{"formula": "beta-bismuth monoiodide", "case": "+4.5% biaxial strain parallel to (001), zero out-of-plane strain", "xc": "HSE06", "computed bandgap [eV]": 0.91, "expt.": "BiI (C2/m): band gap 0.14 eV (ARPES on cleaved)"}
{"formula": "MgIn2SiO6", "sg": "P-6m2, No. 187", "case": "keeping the CdIn2SiO6 lattice", "xc": "PBE+D3(BJ)", "remark": "doubtful", "near-Fermi-level density of states (DOS, window half-width ≈ 0.2 eV) [states/eV per atom]": 0.025}
{"formula": "Bi2S2Te", "sg": "I41md", "xc": "rev-vdW-DF2", "computed direct band gap [eV]": 0.911}
{"formula": "alpha-gallium oxide", "sg": "R-3c, No. 167", "case": "under biaxial strain of +2% in the (0001) plane", "xc": "PBEsol", "lowest zone-centre optic mode frequency (negative when imaginary) [cm⁻¹]": 146.2}
{"formula": "AlBN2", "sg": "C2/m", "xc": "LDA", "volume [Å³ per atom]": 10.0}
{"formula": "BaCdOS", "sg": "R3m, No. 160", "xc": "SevenNet-l3i5+D3(BJ) (machine-learned potential)", "remark": "without LO-TO splitting", "highest-frequency Γ mode without LO–TO splitting [cm⁻¹]": 312}
{"formula": "beta-cobalt", "xc": "PBE", "remark": "doubtful", "ρ_calc [g cm⁻³]": 9.540, "average nearest-neighbor distance [Å]": 2.439, "a [Å]": 3.449, "mean Co-site bond distance (CN = 12) [Å]": 2.439, "expt.": "density 8.8 g/cm³ (fcc, 298 K), a = 3.544 Å (γ (β), face-centered cubic)"}
{"formula": "HfSnSi2O8", "sg": "I-4m2, No. 119", "xc": "HSE06@PBE", "computed bandgap [eV]": 4.40}